Relaxed structures from a DFT study of Rh on Si's site in Si (Fd-3m)

They can include metastable forms and reference structures, such as a clean host or a free molecule. Learned potentials proposed many of the starting structures, and made any amorphous part.

A periodic cell (RhSi53, charge -1), relaxed in HSE06:
54
Lattice="8.1665 -8.1665 0 8.1665 0 8.1665 0 -8.1665 8.1665" pbc="T T T"
Si 7.612 -6.273 1.885
Si 1.9 -0.545 1.882
Si 4.766 -3.4 2.01
Si 8.866 -10.162 3.341
Si 6.163 -7.468 3.341
Si 3.413 -4.755 3.399
Si 7.481 -8.849 4.723
Si 4.789 -6.132 4.73
Si 10.21 -6.122 4.727
Si 2.032 -3.384 4.731
Si 7.498 -3.412 4.745
Si 4.751 -0.67 4.741
Si 6.138 -10.196 6.126
Si 11.559 -10.202 6.109
Si 8.847 -7.489 6.098
Si 6.131 -4.77 6.112
Si 8.916 -12.931 6.171
Si 3.414 -7.417 6.164
Si 4.759 -3.405 7.447
Si 7.506 -11.566 7.472
Si 4.772 -8.827 7.471
Si 10.202 -8.841 7.477
Si 7.494 -6.132 7.473
Si 12.921 -6.136 7.477
Si 10.195 -3.408 7.479
Si 2.176 -6.01 7.612
Si 7.37 -0.78 7.674
Rh 8.853 -15.642 8.541
Si 6.164 -12.968 8.818
Si 3.367 -10.166 8.818
Si 11.659 -12.843 8.885
Si 14.193 -10.306 8.891
Si 8.852 -10.204 8.862
Si 6.132 -7.479 8.861
Si 11.563 -7.492 8.863
Si 8.838 -4.769 8.862
Si 10.22 -11.554 10.227
Si 12.91 -8.862 10.23
Si 7.496 -8.837 10.224
Si 4.78 -6.114 10.228
Si 10.2 -6.13 10.223
Si 7.473 -3.418 10.232
Si 11.525 -15.671 11.51
Si 8.83 -12.976 11.507
Si 14.313 -12.956 11.625
Si 6.119 -10.215 11.568
Si 11.543 -10.189 11.628
Si 8.848 -7.484 11.621
Si 12.932 -11.569 12.945
Si 10.197 -8.826 13.012
Si 7.503 -6.138 13.012
Si 11.556 -12.941 14.292
Si 14.297 -15.707 14.352
Si 8.794 -10.192 14.357

A periodic cell (RhSi53, charge -3), relaxed in HSE06 with forces of up to 0.12 eV/Å left:
54
Lattice="8.1665 -8.1665 0 8.1665 0 8.1665 0 -8.1665 8.1665" pbc="T T T"
Si 7.681 -6.35 1.975
Si 4.754 -3.412 1.971
Si 1.833 -0.468 1.976
Si 8.875 -10.152 3.373
Si 6.172 -7.462 3.381
Si 3.41 -4.755 3.402
Si 4.766 -6.143 4.733
Si 2.02 -3.397 4.731
Si 7.49 -3.422 4.726
Si 4.747 -0.68 4.727
Si 7.473 -8.862 4.75
Si 10.213 -6.118 4.755
Si 8.917 -12.951 6.127
Si 6.118 -10.216 6.148
Si 11.576 -10.231 6.112
Si 8.841 -7.491 6.121
Si 3.388 -7.419 6.124
Si 6.102 -4.757 6.112
Si 7.5 -11.611 7.47
Si 10.21 -8.864 7.473
Si 4.726 -8.834 7.469
Si 12.956 -6.151 7.469
Si 2.079 -6.102 7.519
Si 7.47 -6.12 7.474
Si 4.757 -3.409 7.504
Si 10.181 -3.372 7.471
Si 7.432 -0.718 7.515
Rh 8.839 -15.661 8.61
Si 11.575 -12.928 8.82
Si 14.273 -10.221 8.82
Si 6.214 -13.035 8.867
Si 8.847 -10.232 8.854
Si 3.3 -10.116 8.868
Si 6.104 -7.486 8.853
Si 11.576 -7.501 8.853
Si 8.833 -4.754 8.854
Si 10.207 -11.61 10.215
Si 7.478 -8.856 10.205
Si 12.957 -8.856 10.216
Si 4.728 -6.125 10.216
Si 10.204 -6.129 10.206
Si 7.477 -3.37 10.214
Si 11.51 -15.684 11.549
Si 8.811 -12.999 11.541
Si 14.302 -12.949 11.57
Si 6.101 -10.234 11.561
Si 11.547 -10.2 11.57
Si 8.84 -7.493 11.588
Si 12.925 -11.574 12.925
Si 10.198 -8.851 12.966
Si 7.483 -6.133 12.966
Si 14.287 -15.733 14.283
Si 11.565 -12.932 14.319
Si 8.764 -10.205 14.288

A periodic cell (RhSi53, charge -2, net moment 1 μB), relaxed in HSE06:
54
Lattice="8.1665 -8.1665 0 8.1665 0 8.1665 0 -8.1665 8.1665" pbc="T T T"
Si 7.654 -6.311 1.924
Si 1.867 -0.499 1.925
Si 4.764 -3.402 1.987
Si 8.876 -10.15 3.356
Si 6.175 -7.459 3.361
Si 3.416 -4.749 3.399
Si 7.479 -8.853 4.74
Si 4.783 -6.135 4.729
Si 10.218 -6.114 4.744
Si 2.028 -3.383 4.729
Si 7.501 -3.417 4.731
Si 4.748 -0.668 4.731
Si 8.92 -12.934 6.144
Si 6.13 -10.203 6.139
Si 11.572 -10.212 6.109
Si 8.847 -7.485 6.109
Si 3.406 -7.415 6.139
Si 6.12 -4.759 6.11
Si 7.508 -11.584 7.47
Si 4.751 -8.825 7.47
Si 10.21 -8.847 7.474
Si 7.486 -6.121 7.473
Si 12.944 -6.142 7.47
Si 4.763 -3.402 7.476
Si 10.189 -3.384 7.472
Si 2.136 -6.046 7.555
Si 7.403 -0.747 7.583
Rh 8.854 -15.644 8.568
Si 6.195 -13 8.84
Si 3.335 -10.136 8.841
Si 11.62 -12.881 8.851
Si 14.239 -10.257 8.854
Si 8.854 -10.213 8.856
Si 6.122 -7.479 8.856
Si 11.574 -7.491 8.857
Si 8.84 -4.756 8.857
Si 10.215 -11.579 10.22
Si 12.94 -8.852 10.222
Si 7.49 -8.843 10.214
Si 4.757 -6.117 10.22
Si 10.206 -6.125 10.213
Si 7.481 -3.388 10.221
Si 11.518 -15.674 11.527
Si 8.823 -12.988 11.522
Si 14.31 -12.946 11.592
Si 6.113 -10.221 11.564
Si 11.551 -10.191 11.593
Si 8.848 -7.484 11.602
Si 12.933 -11.567 12.932
Si 10.202 -8.836 12.985
Si 7.496 -6.13 12.985
Si 14.295 -15.717 14.311
Si 11.567 -12.929 14.306
Si 8.78 -10.196 14.316

A periodic cell (RhSi53, charge -1), relaxed in HSE06:
54
Lattice="8.1665 -8.1665 0 8.1665 0 8.1665 0 -8.1665 8.1665" pbc="T T T"
Si 7.582 -6.223 2.045
Si 4.764 -3.403 2.019
Si 1.95 -0.578 2.048
Si 8.847 -10.191 3.405
Si 6.139 -7.486 3.407
Si 3.406 -4.759 3.404
Si 7.48 -8.852 4.773
Si 4.765 -6.125 4.755
Si 10.219 -6.114 4.775
Si 2.041 -3.401 4.757
Si 7.485 -3.405 4.754
Si 4.762 -0.681 4.754
Si 8.866 -12.939 6.125
Si 6.12 -10.213 6.14
Si 11.575 -10.216 6.128
Si 3.397 -7.465 6.123
Si 8.848 -7.484 6.131
Si 6.117 -4.758 6.128
Si 7.496 -11.581 7.477
Si 4.753 -8.837 7.476
Si 10.213 -8.849 7.484
Si 2.036 -6.137 7.501
Si 7.483 -6.119 7.484
Si 12.943 -6.132 7.476
Si 4.763 -3.403 7.497
Si 10.201 -3.387 7.478
Si 7.484 -0.673 7.491
Rh 8.844 -15.658 8.783
Si 6.176 -12.981 8.848
Si 11.562 -12.939 8.817
Si 3.354 -10.155 8.849
Si 14.297 -10.199 8.818
Si 8.852 -10.217 8.852
Si 6.117 -7.482 8.851
Si 11.578 -7.488 8.851
Si 8.844 -4.753 8.851
Si 10.218 -11.586 10.199
Si 12.95 -8.85 10.2
Si 7.485 -8.848 10.2
Si 4.749 -6.116 10.2
Si 10.211 -6.121 10.2
Si 7.482 -3.38 10.199
Si 11.56 -15.647 11.574
Si 8.853 -12.944 11.571
Si 14.296 -12.928 11.562
Si 6.12 -10.213 11.567
Si 11.569 -10.204 11.562
Si 8.848 -7.485 11.569
Si 12.932 -11.566 12.921
Si 10.211 -8.845 12.928
Si 7.487 -6.122 12.928
Si 14.295 -15.668 14.284
Si 11.578 -12.92 14.307
Si 8.832 -10.201 14.286

A periodic cell (RhSi53, net moment 1 μB), relaxed in DD-RSH-CAM:
54
Lattice="8.1665 -8.1665 0 8.1665 0 8.1665 0 -8.1665 8.1665" pbc="T T T"
Si 7.532 -6.191 1.979
Si 4.764 -3.402 2.045
Si 1.978 -0.629 1.978
Si 8.841 -10.198 3.377
Si 6.132 -7.489 3.378
Si 3.4 -4.766 3.405
Si 7.484 -8.847 4.745
Si 10.208 -6.126 4.747
Si 4.768 -6.123 4.756
Si 2.042 -3.399 4.758
Si 7.486 -3.402 4.763
Si 4.763 -0.681 4.76
Si 8.86 -12.935 6.148
Si 6.128 -10.205 6.117
Si 11.567 -10.206 6.123
Si 3.403 -7.47 6.146
Si 8.846 -7.487 6.112
Si 6.126 -4.765 6.124
Si 7.493 -11.558 7.476
Si 4.775 -8.84 7.475
Si 10.205 -8.843 7.476
Si 2.091 -6.083 7.546
Si 7.49 -6.128 7.476
Si 12.918 -6.128 7.475
Si 4.765 -3.401 7.471
Si 10.205 -3.414 7.476
Si 7.457 -0.703 7.584
Rh 8.858 -15.639 8.752
Si 6.137 -12.942 8.818
Si 3.391 -10.195 8.818
Si 11.564 -7.487 8.85
Si 8.844 -4.768 8.85
Si 11.604 -12.897 8.853
Si 8.85 -10.203 8.851
Si 14.258 -10.239 8.856
Si 6.131 -7.484 8.85
Si 10.216 -11.561 10.203
Si 12.92 -8.854 10.205
Si 7.493 -8.841 10.21
Si 4.773 -6.118 10.203
Si 10.203 -6.129 10.209
Si 7.478 -3.412 10.205
Si 11.556 -15.648 11.54
Si 8.854 -12.946 11.54
Si 14.298 -12.94 11.586
Si 6.129 -10.204 11.572
Si 11.56 -10.201 11.586
Si 8.848 -7.485 11.588
Si 12.931 -11.569 12.926
Si 10.207 -8.837 12.953
Si 7.494 -6.128 12.953
Si 14.302 -15.658 14.32
Si 11.566 -12.934 14.28
Si 8.845 -10.192 14.323

A periodic cell (RhSi53, charge -3), relaxed in DD-RSH-CAM:
54
Lattice="8.1665 -8.1665 0 8.1665 0 8.1665 0 -8.1665 8.1665" pbc="T T T"
Si 7.681 -6.35 1.962
Si 4.754 -3.412 1.978
Si 1.832 -0.468 1.963
Si 8.876 -10.148 3.371
Si 6.175 -7.462 3.378
Si 3.407 -4.757 3.405
Si 7.474 -8.861 4.748
Si 4.765 -6.143 4.732
Si 2.02 -3.398 4.73
Si 7.49 -3.421 4.725
Si 4.748 -0.681 4.726
Si 10.212 -6.119 4.754
Si 8.92 -12.954 6.13
Si 6.119 -10.216 6.146
Si 11.575 -10.23 6.111
Si 8.841 -7.491 6.121
Si 3.384 -7.416 6.127
Si 6.103 -4.757 6.112
Si 7.502 -11.608 7.469
Si 10.211 -8.866 7.471
Si 4.729 -8.832 7.468
Si 12.954 -6.153 7.468
Si 2.084 -6.097 7.533
Si 7.469 -6.119 7.472
Si 4.757 -3.409 7.501
Si 10.179 -3.374 7.47
Si 7.427 -0.723 7.531
Rh 8.839 -15.661 8.603
Si 11.581 -12.922 8.828
Si 14.267 -10.228 8.828
Si 6.21 -13.032 8.863
Si 8.849 -10.23 8.855
Si 3.304 -10.119 8.864
Si 6.106 -7.484 8.854
Si 11.574 -7.503 8.853
Si 8.831 -4.756 8.855
Si 10.206 -11.609 10.217
Si 7.478 -8.856 10.203
Si 12.956 -8.855 10.218
Si 4.729 -6.127 10.218
Si 10.203 -6.129 10.205
Si 7.479 -3.371 10.217
Si 11.506 -15.684 11.546
Si 8.81 -13.004 11.538
Si 14.303 -12.95 11.571
Si 6.104 -10.231 11.563
Si 11.545 -10.199 11.571
Si 8.839 -7.493 11.586
Si 12.925 -11.574 12.923
Si 10.198 -8.85 12.965
Si 7.484 -6.133 12.965
Si 14.292 -15.735 14.287
Si 11.565 -12.932 14.317
Si 8.762 -10.201 14.292

A periodic cell (RhSi53, charge -2, net moment 1 μB), relaxed in DD-RSH-CAM:
54
Lattice="8.1665 -8.1665 0 8.1665 0 8.1665 0 -8.1665 8.1665" pbc="T T T"
Si 7.655 -6.312 1.915
Si 1.866 -0.497 1.916
Si 4.764 -3.402 1.99
Si 8.878 -10.147 3.353
Si 6.178 -7.457 3.358
Si 3.414 -4.75 3.402
Si 7.48 -8.852 4.737
Si 4.783 -6.136 4.729
Si 10.218 -6.115 4.743
Si 2.027 -3.384 4.729
Si 7.501 -3.417 4.731
Si 4.749 -0.667 4.731
Si 8.923 -12.937 6.147
Si 6.131 -10.203 6.138
Si 11.573 -10.213 6.109
Si 8.847 -7.485 6.109
Si 3.403 -7.411 6.142
Si 6.12 -4.759 6.11
Si 7.509 -11.584 7.468
Si 4.752 -8.824 7.468
Si 10.21 -8.848 7.472
Si 7.486 -6.121 7.472
Si 12.944 -6.143 7.469
Si 4.763 -3.403 7.476
Si 10.188 -3.385 7.471
Si 2.133 -6.048 7.564
Si 7.406 -0.744 7.592
Rh 8.853 -15.644 8.567
Si 6.194 -12.998 8.838
Si 3.336 -10.136 8.839
Si 11.621 -12.881 8.852
Si 14.239 -10.257 8.855
Si 8.855 -10.212 8.856
Si 6.123 -7.478 8.856
Si 11.574 -7.492 8.857
Si 8.839 -4.757 8.857
Si 10.215 -11.58 10.22
Si 12.941 -8.851 10.222
Si 7.491 -8.843 10.213
Si 4.756 -6.118 10.22
Si 10.206 -6.125 10.213
Si 7.482 -3.387 10.222
Si 11.515 -15.676 11.524
Si 8.822 -12.991 11.519
Si 14.312 -12.947 11.592
Si 6.114 -10.22 11.566
Si 11.55 -10.19 11.594
Si 8.848 -7.484 11.603
Si 12.933 -11.567 12.93
Si 10.202 -8.836 12.987
Si 7.496 -6.13 12.987
Si 14.298 -15.72 14.315
Si 11.567 -12.929 14.305
Si 8.778 -10.194 14.319

A periodic cell (RhSi53, charge -1, net moment 2 μB), relaxed in DD-RSH-CAM with forces of up to 0.19 eV/Å left:
54
Lattice="8.1665 -8.1665 0 8.1665 0 8.1665 0 -8.1665 8.1665" pbc="T T T"
Si 7.588 -6.229 2.036
Si 4.763 -3.403 2.02
Si 1.946 -0.573 2.039
Si 8.851 -10.187 3.404
Si 6.143 -7.481 3.405
Si 3.406 -4.761 3.403
Si 7.482 -8.85 4.771
Si 4.763 -6.123 4.757
Si 10.216 -6.117 4.777
Si 2.043 -3.404 4.758
Si 7.484 -3.402 4.754
Si 4.765 -0.684 4.754
Si 8.868 -12.942 6.126
Si 6.121 -10.212 6.137
Si 11.577 -10.215 6.127
Si 3.393 -7.464 6.124
Si 8.848 -7.485 6.135
Si 6.117 -4.756 6.127
Si 7.494 -11.583 7.477
Si 10.214 -8.851 7.486
Si 4.751 -8.838 7.476
Si 2.035 -6.138 7.51
Si 7.482 -6.118 7.486
Si 12.946 -6.131 7.477
Si 4.762 -3.403 7.498
Si 10.201 -3.385 7.478
Si 7.485 -0.673 7.501
Rh 8.844 -15.659 8.77
Si 11.562 -12.94 8.819
Si 14.297 -10.2 8.819
Si 6.175 -12.98 8.853
Si 3.354 -10.156 8.852
Si 8.849 -10.217 8.85
Si 6.116 -7.484 8.85
Si 11.579 -7.486 8.851
Si 8.846 -4.752 8.851
Si 10.214 -11.586 10.2
Si 7.487 -8.846 10.201
Si 12.953 -8.846 10.2
Si 4.748 -6.119 10.201
Si 10.209 -6.123 10.203
Si 7.485 -3.378 10.2
Si 11.556 -15.648 11.573
Si 8.851 -12.949 11.569
Si 14.296 -12.927 11.559
Si 6.122 -10.211 11.565
Si 11.571 -10.205 11.559
Si 8.847 -7.485 11.572
Si 12.932 -11.567 12.922
Si 10.213 -8.847 12.927
Si 7.485 -6.12 12.928
Si 14.298 -15.67 14.284
Si 11.577 -12.921 14.306
Si 8.83 -10.198 14.286

A periodic cell (RhSi53, charge -1), relaxed in DD-RSH-CAM with forces of up to 0.15 eV/Å left:
54
Lattice="8.1665 -8.1665 0 8.1665 0 8.1665 0 -8.1665 8.1665" pbc="T T T"
Si 7.613 -6.277 1.882
Si 1.898 -0.543 1.88
Si 4.768 -3.398 2.015
Si 8.86 -10.162 3.337
Si 6.165 -7.473 3.339
Si 3.412 -4.753 3.399
Si 7.481 -8.851 4.725
Si 4.791 -6.13 4.724
Si 10.212 -6.122 4.731
Si 2.034 -3.378 4.727
Si 7.498 -3.415 4.74
Si 4.746 -0.67 4.735
Si 6.136 -10.2 6.125
Si 11.562 -10.202 6.109
Si 8.845 -7.488 6.098
Si 6.132 -4.769 6.109
Si 8.917 -12.924 6.169
Si 3.421 -7.416 6.164
Si 4.76 -3.407 7.449
Si 7.505 -11.563 7.474
Si 4.775 -8.829 7.472
Si 10.2 -8.842 7.471
Si 7.493 -6.131 7.471
Si 12.92 -6.139 7.474
Si 10.192 -3.407 7.475
Si 2.168 -6.017 7.609
Si 7.378 -0.769 7.678
Rh 8.852 -15.644 8.55
Si 6.161 -12.969 8.816
Si 3.366 -10.169 8.815
Si 11.655 -12.846 8.888
Si 14.196 -10.301 8.892
Si 8.85 -10.198 8.861
Si 6.138 -7.484 8.861
Si 11.555 -7.489 8.859
Si 8.843 -4.774 8.86
Si 10.219 -11.547 10.227
Si 12.902 -8.86 10.228
Si 7.497 -8.837 10.231
Si 4.79 -6.114 10.226
Si 10.199 -6.133 10.23
Si 7.473 -3.427 10.228
Si 11.525 -15.662 11.507
Si 8.837 -12.979 11.506
Si 14.314 -12.954 11.633
Si 6.119 -10.214 11.572
Si 11.543 -10.188 11.633
Si 8.848 -7.485 11.629
Si 12.928 -11.571 12.948
Si 10.197 -8.825 13.017
Si 7.505 -6.139 13.017
Si 14.294 -15.709 14.349
Si 11.555 -12.941 14.295
Si 8.791 -10.192 14.356

A periodic cell (RhSi53, net moment 1 μB), relaxed in HSE06 with forces of up to 0.13 eV/Å left:
54
Lattice="8.1665 -8.1665 0 8.1665 0 8.1665 0 -8.1665 8.1665" pbc="T T T"
Si 7.518 -6.186 2.001
Si 1.988 -0.645 2
Si 4.765 -3.404 2.057
Si 8.835 -10.199 3.392
Si 6.133 -7.497 3.393
Si 3.399 -4.768 3.415
Si 7.48 -8.853 4.761
Si 4.767 -6.131 4.76
Si 10.214 -6.124 4.76
Si 2.037 -3.404 4.764
Si 7.49 -3.401 4.766
Si 4.766 -0.679 4.766
Si 6.125 -10.215 6.129
Si 11.567 -10.209 6.127
Si 8.847 -7.488 6.118
Si 6.126 -4.768 6.127
Si 8.861 -12.941 6.157
Si 3.402 -7.471 6.153
Si 7.496 -11.565 7.481
Si 4.775 -8.841 7.477
Si 10.206 -8.846 7.48
Si 7.49 -6.129 7.48
Si 12.919 -6.13 7.479
Si 4.767 -3.401 7.478
Si 10.206 -3.414 7.48
Si 2.097 -6.083 7.55
Si 7.452 -0.71 7.588
Rh 8.856 -15.643 8.767
Si 6.136 -12.945 8.819
Si 3.392 -10.197 8.818
Si 11.606 -12.9 8.856
Si 8.848 -10.204 8.854
Si 14.259 -10.241 8.864
Si 6.131 -7.487 8.853
Si 11.563 -7.487 8.853
Si 8.846 -4.769 8.853
Si 10.211 -11.566 10.204
Si 12.919 -8.852 10.21
Si 7.489 -8.846 10.211
Si 4.774 -6.123 10.207
Si 10.205 -6.127 10.211
Si 7.481 -3.414 10.21
Si 11.554 -15.645 11.552
Si 8.858 -12.953 11.552
Si 14.302 -12.945 11.592
Si 6.129 -10.205 11.581
Si 11.553 -10.201 11.588
Si 8.847 -7.487 11.583
Si 12.93 -11.569 12.923
Si 10.202 -8.834 12.957
Si 7.499 -6.135 12.957
Si 14.304 -15.659 14.331
Si 11.571 -12.93 14.291
Si 8.845 -10.194 14.334

A periodic cell (RhSi53, charge +1), relaxed in DD-RSH-CAM:
54
Lattice="8.1665 -8.1665 0 8.1665 0 8.1665 0 -8.1665 8.1665" pbc="T T T"
Si 7.476 -6.111 2.046
Si 2.055 -0.693 2.046
Si 4.765 -3.404 2.07
Si 8.823 -10.217 3.411
Si 6.118 -7.506 3.411
Si 3.395 -4.774 3.412
Si 7.491 -8.841 4.768
Si 4.753 -6.118 4.778
Si 10.206 -6.132 4.77
Si 2.052 -3.416 4.778
Si 7.474 -3.394 4.776
Si 4.773 -0.693 4.776
Si 8.817 -12.951 6.143
Si 6.127 -10.205 6.118
Si 11.567 -10.209 6.137
Si 3.383 -7.512 6.143
Si 8.848 -7.488 6.137
Si 6.125 -4.768 6.137
Si 7.489 -11.551 7.478
Si 4.781 -8.843 7.478
Si 10.208 -8.847 7.488
Si 1.999 -6.168 7.524
Si 7.488 -6.128 7.487
Si 12.916 -6.13 7.479
Si 4.763 -3.405 7.482
Si 10.208 -3.421 7.48
Si 7.522 -0.648 7.514
Si 6.119 -12.923 8.808
Si 11.558 -12.943 8.843
Si 3.412 -10.216 8.808
Si 14.301 -10.202 8.844
Rh 8.842 -15.66 8.92
Si 8.848 -10.206 8.853
Si 6.129 -7.487 8.854
Si 11.566 -7.487 8.854
Si 8.847 -4.77 8.853
Si 10.215 -11.566 10.195
Si 7.491 -8.845 10.206
Si 12.933 -8.848 10.195
Si 4.766 -6.122 10.195
Si 10.205 -6.129 10.207
Si 7.485 -3.405 10.195
Si 11.578 -15.63 11.576
Si 8.877 -12.923 11.576
Si 14.284 -12.922 11.563
Si 6.134 -10.2 11.576
Si 11.582 -10.216 11.564
Si 8.847 -7.488 11.573
Si 12.932 -11.571 12.929
Si 10.218 -8.851 12.909
Si 7.482 -6.119 12.909
Si 14.31 -15.625 14.304
Si 11.568 -12.935 14.288
Si 8.882 -10.193 14.304

A periodic cell (RhSi53, atomic moments summing to 0.5 μB), relaxed in r2SCAN with forces of up to 0.13 eV/Å left:
54
Lattice="8.1665 -8.1665 0 8.1665 0 8.1665 0 -8.1665 8.1665" pbc="T T T"
Si 7.515 -6.177 2.001
Si 1.996 -0.649 2
Si 4.765 -3.404 2.06
Si 8.837 -10.197 3.389
Si 6.135 -7.495 3.39
Si 3.398 -4.77 3.417
Si 7.48 -8.853 4.76
Si 4.768 -6.132 4.762
Si 10.214 -6.124 4.761
Si 2.038 -3.402 4.765
Si 7.489 -3.404 4.767
Si 4.763 -0.68 4.767
Si 6.125 -10.213 6.128
Si 11.568 -10.21 6.129
Si 8.847 -7.488 6.116
Si 6.125 -4.768 6.127
Si 8.862 -12.939 6.154
Si 3.401 -7.471 6.152
Si 7.496 -11.565 7.481
Si 4.774 -8.841 7.479
Si 10.205 -8.845 7.48
Si 2.093 -6.085 7.55
Si 7.49 -6.129 7.48
Si 12.92 -6.13 7.481
Si 4.767 -3.402 7.483
Si 10.205 -3.414 7.481
Si 7.452 -0.711 7.58
Rh 8.854 -15.644 8.768
Si 6.132 -12.94 8.821
Si 3.396 -10.201 8.82
Si 11.601 -12.903 8.854
Si 8.849 -10.205 8.853
Si 14.262 -10.238 8.862
Si 6.131 -7.486 8.853
Si 11.563 -7.488 8.853
Si 8.845 -4.768 8.853
Si 10.212 -11.566 10.206
Si 12.921 -8.852 10.21
Si 7.491 -8.845 10.212
Si 4.773 -6.122 10.207
Si 10.204 -6.128 10.212
Si 7.481 -3.412 10.211
Si 11.555 -15.646 11.551
Si 8.858 -12.952 11.552
Si 14.302 -12.944 11.59
Si 6.13 -10.205 11.581
Si 11.555 -10.201 11.587
Si 8.847 -7.487 11.585
Si 12.931 -11.57 12.925
Si 10.203 -8.836 12.958
Si 7.497 -6.134 12.959
Si 14.301 -15.66 14.327
Si 11.571 -12.931 14.291
Si 8.844 -10.197 14.329
